{"formula": "BaCu2O2", "sg": "I41/amd", "case": "-4.5% biaxial strain in the (100) plane, other dimensions held", "xc": "LDA+U", "hole conductivity effective mass (directional harmonic mean) [m_e]": 0.606, "energy relative to the unstrained structure [meV atom⁻¹]": 55.70, "mean biaxial stress (tension positive) [GPa]": -14.53}
{"formula": "GeSi11", "sg": "R3", "xc": "r2SCAN", "hole conductivity effective mass (directional harmonic mean) [m_e]": 0.250, "Voigt–Reuss–Hill shear modulus [GPa]": 67.11, "Young's modulus E in the Hill approximation [GPa]": 162.9, "C11 [GPa]": 195.6, "C12 [GPa]": 51.49}
{"formula": "Li6AsPO8", "sg": "P23", "xc": "vdW-DF", "hole conductivity effective mass (directional harmonic mean) [m_e]": 2.148}
{"formula": "α-Si3N4", "sg": "P31c", "case": "+0.8% uniaxial strain along [11-20]", "xc": "PBE", "remark": "doubtful", "hole conductivity effective mass (directional harmonic mean) [m_e]": 1.411}
{"formula": "Mg₄CdO₅", "sg": "I4̄m2, tetragonal", "case": "ε_biax = -2.4% in the (001) plane, all other strains zero", "xc": "LDA", "remark": "doubtful", "hole conductivity effective mass (directional harmonic mean) [m_e]": 1.371}
{"formula": "BaPbTi2O6", "sg": "P4/mmm", "xc": "PBE", "remark": "doubtful", "hole conductivity effective mass (directional harmonic mean) [m_e]": 1.521}
{"formula": "Zn₄MgO₅", "sg": "R3m, rhombohedral", "case": "(101̄0) plane strained biaxially by +1%", "xc": "PBEsol", "hole conductivity effective mass (directional harmonic mean) [m_e]": 0.521, "energy relative to the unstrained structure [meV atom⁻¹]": 1.276, "mean biaxial stress (tension positive) [GPa]": 1.864}
{"formula": "MgCaOS", "sg": "Cm, monoclinic", "xc": "PBEsol", "hole conductivity effective mass (directional harmonic mean) [m_e]": 1.058}
{"formula": "InAl7N8", "sg": "P3m1", "xc": "PBE", "hole conductivity effective mass (directional harmonic mean) [m_e]": 0.818}
{"formula": "SnZrPb₂O₆", "sg": "P4/mmm, tetragonal", "xc": "PBE", "hole conductivity effective mass (directional harmonic mean) [m_e]": 1.724}
{"formula": "Pb3ZnSe4", "sg": "P3m1", "xc": "PBE", "hole conductivity effective mass (directional harmonic mean) [m_e]": 0.505}
{"formula": "NbTaY₂O₈", "sg": "C2, monoclinic", "case": "(100) plane strained biaxially by -2.25%", "xc": "LDA", "remark": "doubtful", "hole conductivity effective mass (directional harmonic mean) [m_e]": 2.086}
{"formula": "SnTiPbSrO₆", "sg": "P4₂/mmc, tetragonal", "xc": "PBE", "remark": "doubtful", "hole conductivity effective mass (directional harmonic mean) [m_e]": 1.381}
{"formula": "cubic PbCsBr₃", "sg": "Pm3̄m, cubic", "xc": "LDA (VWN)", "hole conductivity effective mass (directional harmonic mean) [m_e]": 0.134, "experimental value": "PbCsBr3 (Pnma): hole mass = 0.26 m_e (angle-resolved photoelectron spectroscopy)"}
{"formula": "GaLiAsCl", "sg": "I2₁2₁2₁, orthorhombic", "xc": "PBE", "hole conductivity effective mass (directional harmonic mean) [m_e]": 0.754, "Voigt–Reuss–Hill shear modulus [GPa]": 11.39, "Young's modulus E in the Hill approximation [GPa]": 29.88, "ν_H": 0.312, "v_L (polycrystal) [km/s]": 3.558}
{"formula": "AlSc₃N₄", "sg": "C2/m, monoclinic", "xc": "r2SCAN", "hole conductivity effective mass (directional harmonic mean) [m_e]": 0.398}
{"formula": "K2PtC2", "sg": "P-3m1", "case": "+1% biaxial strain in the (0001) plane", "xc": "GLLB-SC", "remark": "doubtful: the differences between the cells may be largely numerical noise or rounding", "hole conductivity effective mass (directional harmonic mean) [m_e]": 0.576}
{"formula": "GeHfO₄", "sg": "Cmmm, orthorhombic", "xc": "PBE", "hole conductivity effective mass (directional harmonic mean) [m_e]": 1.718, "Voigt–Reuss–Hill shear modulus [GPa]": 110.2, "Young's modulus E in the Hill approximation [GPa]": 281.0, "ν_H": 0.274, "v_L (polycrystal) [km/s]": 6.767}
{"formula": "Ga2PBr", "sg": "R3m", "xc": "rev-vdW-DF2", "hole conductivity effective mass (directional harmonic mean) [m_e]": 0.609}
{"formula": "ZrS₂", "sg": "P3̄m1, trigonal", "case": "(0001) plane strained biaxially by -1.5%", "xc": "TASK", "hole conductivity effective mass (directional harmonic mean) [m_e]": 0.669}
{"formula": "orthorhombic Ag2SO4", "sg": "Fddd", "xc": "PBE+D3", "hole conductivity effective mass (directional harmonic mean) [m_e]": 1.242}
{"formula": "ZnHgS₂", "sg": "P3m1, trigonal", "case": "3 GPa", "xc": "r2SCAN", "hole conductivity effective mass (directional harmonic mean) [m_e]": 0.324}
{"formula": "AlInO3", "sg": "R3c", "xc": "LDA", "hole conductivity effective mass (directional harmonic mean) [m_e]": 2.708}
{"formula": "Sr2ZrSnO6", "sg": "I4/m", "case": "+2.25% biaxial strain in the (001) plane", "xc": "vdW-DF-cx", "remark": "doubtful", "hole conductivity effective mass (directional harmonic mean) [m_e]": 2.101}